According to PBEsol, the (10-10) facet of Al3CoLa3Si2 [P-62m] (thickness t = 12.2 Å) has a surface energy of 1.2 J/m2.
At the PBEsol level, the (11-20) facet of MoTa2HfC3 [R3m] (thickness t = 4.7 Å) shows an electronic density of states near the Fermi level (within about 0.2 eV) of 0.691 states/eV per atom.
According to HSE06, the (110) facet of ZnZrSc2 [P4/mmm] (thickness t = 4.5 Å) has a work function φ of 3.4 eV.
At the HSE06 level, a neutral H interstitial in Ba2CoSi2O7 [C2/c] (24-atom cell) shows a largest host-atom relaxation distance of 1.135 Å.
In the lab, Sn (I41/amd) shows a volume of 27.05 Å³/atom (diffraction). At the HSE06 level, tin [P43212] shows an atomic volume of 31 Å^3/atom.
At the HSE06 level, the (100) facet of VBaAs2O8 [C2/m] (thickness t = 4.1 Å) shows a theoretical energy gap of 1.5 eV.
When OsYBa2O6 (Fm-3m) is measured, the ordered moment is 1.65 μB (cubic ordered double perovskite, for Os, 3.5 K, magnetic neutron powder diffraction). According to PBEsol, OsYBa2O6 [Fm-3m] (remark: not the ground state; doubtful: differences from other cells or methods may come from unequal k-meshes, smearings or other settings) has a largest local magnetic moment (spin contribution) of 1.139 μ_B.
At the r2SCAN+SOC level, ordered HfGa0.5Al1.5 [R-3m] shows an electronic density of states near the Fermi level (within about 0.4 eV) of 0.311 states/eV per atom.
According to PBEsol+D3(BJ), the (010) facet of Bi3PS3 [P21/m] (thickness t = 6.1 Å) (remark: doubtful: it includes the strain energy of another functional's geometry) has a surface energy of 0.9 J/m2.
At the HSE06 level, Br incorporated on the O sublattice (site 1 of 3) in ZnSr2O3 [Pnma] (site fraction 1/24) (remark: doubtful: it includes the strain energy of another functional's geometry) shows a ΔE_sub of 4.5 eV.
According to r2SCAN, a neutral missing O atom in Ti4C3O [Cmmm] (32-atom supercell, elemental reference states) has an energy of formation of 5.2 eV.
According to r2SCAN+SOC, Sb substituting for S (site 2 of 3) in Mg2Pb4S3Se3 [P1] (1 in 6) (remark: doubtful: it includes the strain energy of another functional's geometry) has a ΔE_sub of 2.1 eV.
At the BEEF-vdW level, Pd substituting for Cu in YScAgCu [P4mm] (1 in 8) shows a ΔE_sub of -1.2 eV.
At the r2SCAN level, Au3RhMg8 [C2/m] shows an electronic density of states near the Fermi level (within about 0.4 eV) of 0.306 states/eV per atom and a ΔH_mix relative to Mg2Rh (I4/mmm) and Mg2Au (I4/mmm) of 9.822 meV atom⁻¹.
According to r2SCAN, TaPt7 [C2/m] has a unit-cell parameter a of 8.903 Å, a b lattice parameter of 3.914 Å and a lattice parameter c of 7.957 Å.
According to r2SCAN+D3(BJ), Bi4TeSeS [P21/m] has an atomic volume of 31 Å^3/atom.
At the MACE-MPA-0 (machine-learned potential) level, Ti3ZrHfN5 [R3m] shows an arithmetic mean of the Voigt and Reuss shear moduli of 147.3 GPa, a polycrystalline Young's modulus (Hill) of 372.0 GPa, a single-crystal elastic constant C11 of 448.9 GPa, a single-crystal elastic constant C12 of 156.5 GPa, a single-crystal elastic constant C13 of 175.9 GPa and a single-crystal elastic constant C33 of 433.9 GPa.
At the LDA level, Bi incorporated on the Sn sublattice (4-fold site) in Sn3GaRh4Ca2 [C222] (site fraction 1/9) shows an electronic density of states near the Fermi level (within about 0.4 eV) of 0.511 states/eV per atom.
At the PBEsol+SOC level, Rh substituting for Cu in Cu2ZnSnSe4 [I-42m] (25% Rh) (remark: doubtful) shows a net spin magnetic moment per cell of 0.241 μ_B, a largest local magnetic moment (spin contribution) of 0.134 μ_B and a max. abs. orbital moment on a single atom of 0.021 μ_B.
According to HSE06, SnGe2SiS8 [P2] has a formation energy per atom of -0.5 eV atom⁻¹.
According to HSE06, the (11-20) facet of AgPd2Mg7 [P3m1] (thickness t = 6.9 Å) (remark: doubtful: the cell's symmetry or starting geometry may have kept it from a lower structure) has an electronic density of states near the Fermi level (within about 0.2 eV) of 0.431 states/eV per atom.
At the PBEsol level, VSc2O5 [I-4] shows an electronic density of states near the Fermi level (within about 0.4 eV) of 0.275 states/eV per atom, a spin polarization around the Fermi energy of 89.48 % and a largest local magnetic moment (spin contribution) of 0.943 μ_B.
According to r2SCAN+rVV10, B incorporated on the C sublattice (6-fold site) in CrUC2 [Pnma] (site fraction 1/16) has an electronic density of states near the Fermi level (within about 0.4 eV) of 0.917 states/eV per atom.
According to rev-vdW-DF2, K incorporated on the Ba sublattice (site 2 of 2) in Zr2ScBa3O9 [P-3m1] (site fraction 1/6) (remark: doubtful: it includes the strain energy of another functional's geometry) has a ΔE_sub of 4.5 eV.